DFT-HSE06 gives C₄H₄N₈ in P2₁/c, monoclinic a calculated least direct gap of 3.29 eV. the study of doping limits (r2SCAN+rVV10, against HSE06's band edges) predicts that Sr3(AsO4)2 in R-3m has a n-type doping limit below the conduction-band bottom of 1.39 eV and a p-type doping limit above the valence-band top of 1.41 eV. r2SCAN+DMFT at 600 K with a fixed double counting predicts that ScMnSi in P-62m (double counting: fixed, kelvin: 600) has a magnetic ions' share of the states at the poorer edge of the gap by DMFT, taken as 0 if there is no gap or a wide band sets it of 0.00 %. DFT-PBEsol predicts that the (100) surface of TiNb7 in I4/mmm has a work function of 4.62 eV. r2SCAN+rVV10 predicts that Zn2TaN3 in Cmc21 has a shear modulus of 59 GPa and a Young's modulus of 159 GPa. DFT-HSE06 gives CsYZnTe₃ in Cmcm, orthorhombic a calculated least direct gap of 2.14 eV. DFT-r2SCAN predicts that hexagonal Ho₂O₃ (remark: 4f moments left out) has a magnetic moment of 0.00 μB per atom. DFT-r2SCAN predicts that GaAl₇O₁₂ in R3̄, rhombohedral has a density of 4.33 g/cm³, an energy above competing phases of 8 meV/atom and a cohesive energy of 6.25 eV/atom. DFT-r2SCAN gives Mn6FeSnN2 in Fm-3m a formation energy of -0.26 eV per atom. DFT-r2SCAN gives a neutral La vacancy (V_La) in SrLa₃Ru in Pm3̄m, cubic (La-rich growth conditions) a formation energy of 1.61 eV. Boltzmann equation in r2SCAN+rVV10, with Se's mass set to 300 gives Y₆GaTe₃Se₂ in C2/m, monoclinic (temperature: 300, mass of: Se, mass: 300.0) (remark: without scattering by electrons; metallic, and in good metals electrons carry most of the heat; the lattice part leaves out scattering by electrons, so may be too high) a mean lattice thermal conductivity at 300 K by the Boltzmann equation in r2SCAN, with one element's mass changed of 6.65 W/(m K), a lattice thermal conductivity in its best direction at 300 K by the Boltzmann equation in r2SCAN, with one element's mass changed of 8.06 W/(m K), a lattice thermal conductivity in its worst direction at 300 K by the Boltzmann equation in r2SCAN, with one element's mass changed of 5.82 W/(m K), a ratio of the best direction's lattice thermal conductivity to the worst's at 300 K by the Boltzmann equation in r2SCAN, with one element's mass changed of 1.38, a mean lattice thermal conductivity with one isotope of each element at 300 K by the Boltzmann equation in r2SCAN, with one element's mass changed of 6.92 W/(m K) and a lattice thermal conductivity along a at 300 K by the Boltzmann equation in r2SCAN, with one element's mass changed of 7.38 W/(m K). DFT-r2SCAN predicts that Ca₃V₂O₈ in C2/m, monoclinic has a volume of 12.9 Å³ per atom. DD-RSH-CAM with spin-orbit coupling predicts that Pb6(BAs4O16)(AsO4) in P-4 has a calculated excess of the least direct gap over the band gap by DD-RSH-CAM of 0.10 eV. vdW-DF3-opt2 gives Hf3Te2 in I4/mmm a magnetic moment of 0.00 μB per atom. DFT-r2SCAN predicts that ZnGeTeO₆(0001) in P312, trigonal has a surface energy of 0.60 J/m². r2SCAN+rVV10 predicts that In15WSe16S8 in P1 has a formation energy of -0.54 eV per atom. DFT-HSE06 gives CuGa2AsTe2 in I-4m2 a calculated band gap of 0.86 eV. DFT-r2SCAN gives Mg3Hf2In3 in P4/mmm a shear modulus of 25 GPa and a Young's modulus of 66 GPa. r2SCAN+rVV10 gives CdZn3Se4 in I-42m a volume of 23.8 Å³ per atom. DFT-HSE06 predicts that TlHoTe₄ in P4/nbm, tetragonal (remark: 4f levels left out) has a calculated least direct gap of 1.59 eV and a calculated band gap with spin-orbit coupling of 0.41 eV. DFT-r2SCAN gives Fe₂AlSi(221) in Pm3̄m, cubic a surface energy of 2.04 J/m². DFT-r2SCAN gives Chevrel-phase SmMo₆S₈ (remark: 4f moments left out) a magnetic moment of 0.00 μB per atom. PBEsol, at the excited state's structure predicts that YAlO3 in Pnma has a depth of Ce³⁺'s 5d level below the conduction band of 0.90 eV. r2SCAN+rVV10 predicts that LiBeAs(001) in P4/nmm, tetragonal has an ionization energy of 3.27 eV. DFT-r2SCAN predicts that Y₆CoTe₂(010) in Amm2, orthorhombic has a surface energy of 0.65 J/m². DFT-r2SCAN gives Co4Ga3Ge in R3 a spin polarisation of the current, negative for the minority spin of 47 %, a lowest plasma frequency of any direction of 2.31 eV, a highest plasma frequency of any direction of 2.33 eV, a resistivity times mean free path of 21.0 10⁻¹⁶ Ω m², a resistivity times mean free path, along the best axis of 20.1 10⁻¹⁶ Ω m² and a resistivity times mean free path, along the worst axis of 21.5 10⁻¹⁶ Ω m². r2SCAN+rVV10 gives PbTe₂(001) in I4/mcm, tetragonal a work function of 3.47 eV. DFT-r2SCAN predicts that Fe₆Ga₂Al in Cm, monoclinic has a shear modulus of 71 GPa and a Young's modulus of 184 GPa. DFT-HSE06 gives monoclinic HfO2 in P21/c (temperature: 300) a lattice thermal conductivity along c at 300 K by the Boltzmann equation in HSE06 of 10.52 W/(m K). In experiments on HfO2 (P21/c), the thermal conductivity is 1.67 W/(m K) (monoclinic, 311 K). r2SCAN+D4 gives La₃AlC₃ in Pnma, orthorhombic a calculated band gap of 0.00 eV. DFT-r2SCAN predicts that Ni3PtGe4 in P21/m has a shear modulus of 68 GPa and a Young's modulus of 179 GPa. DFT-HSE06 predicts that KCuZrS₃ in Cmcm, orthorhombic has a calculated least direct gap of 1.54 eV, a calculated band gap with spin-orbit coupling of 1.54 eV, a density of 3.69 g/cm³ and an energy above competing phases of -64 meV/atom. In experiments on it, the optical gap is 1.4 eV (at an unstated temperature, by diffuse reflectance, on a powder).